DFT results

We ran a learned potential, harmonic, on a structure that the potential relaxed and DFT didn't on the barium hafnium oxide Ba2HfO4 (space group I4/mmm) and found that its MLIP-predicted lowest ω_opt(Γ) (< 0 if imaginary) is 91 cm^-1, its highest Γ-point phonon frequency without LO-TO splitting (machine-learning potential) is 558 cm^-1, its lowest cell-doubling zone-boundary phonon frequency (MLIP, imaginary modes shown as negative) is 48 cm^-1, its largest imaginary phonon frequency from a machine-learning potential (given as negative, 0 if none) is 0 cm^-1, its highest phonon wavenumber calculated with a machine-learning force field is 813 cm^-1 and its first moment of the normalised phonon DOS from a machine-learned potential is 259 cm^-1.

We ran r2SCAN with the gap of G₀W₀@r2SCAN, with independent particles on Ag2CdSnSe3S (space group Cm) (gap: G0W0, wavelength: 365, period: 100, width: 30, height: 150) and found that its index of refraction of the film at 365 nm is 2.76 and its extinction coefficient κ of the film at a wavelength of 365 nm is 0.56.

We ran r²SCAN on ScMg2Zn intermetallic (space group I4/mmm) and found that its average volume per atom is 20.1 A^3/atom.

We ran r2SCAN+rVV10 on RbIO2F2 (space group Pca2_1) and found that its E_form is -1.60 eV per atom. In the lab, it shows a formation enthalpy of -875.3 kJ/mol, or -1.512 eV/atom (298 K, solution calorimetry).

We ran r²SCAN on V5Si3N (space group P63/mcm) and found that its average volume per atom is 11.8 A^3/atom.

When X1-Lu2SiO5 is calculated with r²SCAN, the D_calc is 7.83 g/cm³, the formation energy ΔEcp relative to the most competing phases is 18 meV atom⁻¹ and the cohesive energy Ec is 7.04 eV per atom. Experiment gives Lu2SiO5 (C2/c) a density of 7.4 g/cm³ (298 K, Ce-activated).

When the strontium tungsten nitride Sr5W2N7 (space group P-1) is calculated with r²SCAN, the D_calc is 5.94 g/cm³, the formation energy ΔEcp relative to the most competing phases is -6 meV atom⁻¹ and the cohesive energy Ec is 5.33 eV per atom.

We ran ensemble Monte Carlo (on r2SCAN's valleys corrected by HSE06) on the calcium cadmium selenide Ca2CdSe3 (space group Cc) and found that its average electron velocity over the first 50 nm at 100 kV/cm is 1.17 10⁷ cm/s and its electron drift velocity at 100 kV/cm is 1.18 10⁷ cm/s.